Computed values

MoAu3 in P63/mmc
functional: PET-OMat-S (machine-learned potential)
average volume per atom: 17.4 Å^3/atom

AlCu2InTe4 in I-4
functional: PET-OMat-S+D3(BJ) (machine-learned potential)
average volume per atom: 28.3 Å^3/atom

Mn3Sn2Ti6Tl in Cmmm
functional: vdW-DF3-opt2
average volume per atom: 16.1 Å^3/atom

CoAl2 in Fm-3m
functional: LDA
average volume per atom: 14.3 Å^3/atom

Bi2KMg2Rb in P4mm
functional: r²SCAN
average volume per atom: 34.8 Å^3/atom

InAl2Ga4P4Sb3 in Cm
functional: HSE06
average volume per atom: 24.4 Å^3/atom

CsF6Fe in R-3m
functional: LDA
average volume per atom: 15.1 Å^3/atom

AsBaMn in P4/nmm
functional: PBEsol
average volume per atom: 25.9 Å^3/atom

ordered Ga0.4Al0.6N in R3m
functional: rMS-RPBEl
average volume per atom: 11.0 Å^3/atom

AsGa3InP3 in Amm2, -0.5% [001] uniaxial strain
functional: GFN1-xTB (tight binding)
average volume per atom: 23.4 Å^3/atom

Br4KTl3 in Pm-3m
functional: r²SCAN
average volume per atom: 37.0 Å^3/atom

Nb10PbSi in C2/m
functional: SevenNet-0 (machine-learned potential)
average volume per atom: 18.3 Å^3/atom

vacancy-ordered double perovskite Rb2SnCl6 in Fm-3m, +1% uniaxial strain along [001]
functional: r2SCAN+D3(BJ)
average volume per atom: 28.3 Å^3/atom
experiment: unstrained Rb2SnCl6 (Fm-3m): volume 28.94 Å³/atom (diffraction)

Cd2InKS2Se2 in Fmm2
functional: rMS-RPBEl
remark: doubtful: it relaxed to a cell whose proportions differ from the given one's by over 8%
average volume per atom: 30.7 Å^3/atom

SrZnO2 in Cmcm
functional: LDA
average volume per atom: 13.2 Å^3/atom
experiment: SrZnO2 (Pnma): volume 13.90 Å³/atom (diffraction)

NiTe in R-3m, -1% uniaxial strain along [1-100]
functional: r2SCAN+D3(BJ)
average volume per atom: 20.8 Å^3/atom
experiment: unstrained NiTe (P63/mmc): volume 18.15 Å³/atom (diffraction)

LaPPd5 in P4/mmm
functional: r2SCAN+SOC
average volume per atom: 17.1 Å^3/atom

AlNaSe2 in R-3m
functional: r2SCAN+D3(BJ)
average volume per atom: 20.4 Å^3/atom
experiment: AlNaSe2 (C2/c): volume 24.88 Å³/atom (diffraction)

As4BeMgPb2 in I-4
functional: PBEsol
average volume per atom: 25.8 Å^3/atom

TaAuCu in P-6m2
functional: HSE06
average volume per atom: 15.4 Å^3/atom

BNbSe in R-3m, -0.75% [1-100] uniaxial strain
functional: HSE06+D3(BJ)
average volume per atom: 14.0 Å^3/atom

Zr6WPt in I4/mmm, at 3 GPa
functional: PET-OMAD-S (machine-learned potential)
average volume per atom: 19.5 Å^3/atom

CdCu2Se3SnTe in Cm, biaxially strained by -1% in the (010) plane
functional: PBEsol
average volume per atom: 25.0 Å^3/atom

Co4Ti3Fe in Im-3m
functional: LDA
remark: doubtful
average volume per atom: 11.6 Å^3/atom

CuMo2Rh in P4/mmm
functional: optB88-vdW
average volume per atom: 14.3 Å^3/atom

Fe2Sb2Sr in P-3m1
functional: HSE12s
remark: doubtful: it relaxed to a cell whose proportions differ from the given one's by over 8%
average volume per atom: 26.9 Å^3/atom

Rb2MgGeTe4 in I-42m, -1.6% biaxial strain in the (100) plane
functional: PBEsol
average volume per atom: 33.2 Å^3/atom

CuIn3P2Se2 in P-4m2
functional: LDA
average volume per atom: 24.0 Å^3/atom

AuSiSr in Pmma
functional: r²SCAN
average volume per atom: 24.6 Å^3/atom

Ni2In2SnSb in P-4m2
functional: MACE-MPA-0 (machine-learned potential)
average volume per atom: 20.6 Å^3/atom

HfPtSe3Te in P3m1, biaxially strained by -0.75% in the (0001) plane
functional: rVV10
average volume per atom: 25.4 Å^3/atom

tellurium dioxide (TeO2) in Fdd2
functional: r²SCAN
average volume per atom: 15.8 Å^3/atom
experiment: TeO2 (P41212): volume 14.70 Å³/atom (diffraction)